DFT results

[HSE06 hybrid DFT] MgCr2S4 (Fd-3m): computed largest E_g near the Fermi energy = 2.190 eV, computed energy gap between occupied and unoccupied states = 2.190 eV, largest single-site spin moment (m_max) = 2.896 Bohr magnetons
[HSE06@PBE] B3 AlP, P_Al^0 defect, calculated in a cell of 54 atoms: computed largest E_g near the Fermi energy = 0.974 eV, computed energy gap between occupied and unoccupied states = 0.473 eV [experiment: undoped AlP (F-43m): band gap = 2.45 eV (300 K, indirect absorption edge)]
[r2SCAN meta-GGA] In3AlP2As2 (Pmm2), Si_P defect (next to 4 In), 1 of 8 replaced: computed largest E_g near the Fermi energy = 0.948 eV, computed energy gap between occupied and unoccupied states = 0.000 eV
[DFT-LDA] SnGeSTe (R3m), V_Te^0 defect, calculated in a cell of 28 atoms (remark: doubtful: the k-points may have missed a band edge, or a crossing of bands): computed largest E_g near the Fermi energy = 0.420 eV
[HSE06@PBE] W2S3Se (P3m1), V_Se^0 defect, calculated in a cell of 24 atoms: computed largest E_g near the Fermi energy = 1.034 eV, computed energy gap between occupied and unoccupied states = 1.034 eV
[HSE06 hybrid DFT] Al2PAs (R3m): computed largest E_g near the Fermi energy = 2.058 eV, computed energy gap between occupied and unoccupied states = 2.058 eV
[r2SCAN meta-GGA] SrCaOsH6 (F-43m), Re_Os defect, 1 of 4 replaced: computed largest E_g near the Fermi energy = 2.062 eV, computed energy gap between occupied and unoccupied states = 0.000 eV
[revPBE] Sc3InAlN5 (R3m): computed largest E_g near the Fermi energy = 0.892 eV, computed energy gap between occupied and unoccupied states = 0.892 eV